1. orthorhombic Nb2IrCu [Pmm2, #25]: r2SCAN+D3(BJ)-ATM near-Fermi-level density of states (DOS, window half-width ≈ 0.2 eV) 0.795 states/eV per atom, avg. Fermi velocity vF 3.429 10⁵ m/s
2. CsCl-type MgRh [Pm-3m, #221]: optB88-vdW E_f -0.42 eV/atom
3. purple plague (AuAl2) [Fm-3m, #225]: GGA-PBEsol cell volume per atom 18.0 Å^3/atom [lab value: volume = 18.00 Å³/atom (diffraction)]
4. cubic CaSi2 [Fm-3m, #225]: vdW-DF-C09 near-Fermi-level density of states (DOS, window half-width ≈ 0.2 eV) 0.421 states/eV per atom, avg. Fermi velocity vF 5.987 10⁵ m/s, total energy with respect to the R-3m structure 825.9 meV atom⁻¹
5. cubic LaSc3P4 [Pm-3m, #221]: PET-OMAD-S (machine-learned potential) Hill shear modulus 40.93 GPa, Hill-averaged Young's modulus 103.2 GPa, max. Γ phonon freq. (computed cell) 343.2 cm-1, ΔE_mix vs. Fm-3m LaP and Fm-3m ScP 149.8 meV atom⁻¹, Poisson's ratio from the Hill-averaged bulk and shear moduli 0.261, polycrystalline longitudinal sound velocity 5.626 km s⁻¹
6. defect chalcopyrite HgGa2Te4: GGA-PBEsol ρ 6.440 g cm⁻³, mean distance to the closest neighbouring atom 2.661 angstrom, lattice parameter a 6.095 angstrom, lattice parameter c 11.80 angstrom, mean distance between the gallium site and the 4 closest atoms 2.640 angstrom [lab value: density = 6.481 g/cm³ (tetragonal defect chalcopyrite type, X-ray density), a = 6.025 Å (tetragonal defect chalcopyrite type)]
7. cubic V [Im-3m, #229], -0.5% biaxial strain in the (001) plane: GGA-PBE (ρλ)_ab 3.470 10⁻¹⁶ Ω m², (ρλ)_c 3.505 10⁻¹⁶ Ω m², strain energy 0.455 meV atom⁻¹, mean in-plane stress (negative in compression) -1.159 GPa
8. rhombohedral LiScS2 [R-3m, #166], +1.5% uniaxial strain along [1-100]: GGA-PBEsol average transverse strain -0.317 %